Benchmark for CsTbS2 (R-3m)

### Lattice constant a
| source | value | notes |
|---|---|---|
| PBEsol | 4.057 Å | calculated |
| lab | 4.102 Å | - |

### Lattice constant c
| source | value | notes |
|---|---|---|
| PBEsol | 23.75 Å | calculated |
| lab | 24.004 Å | - |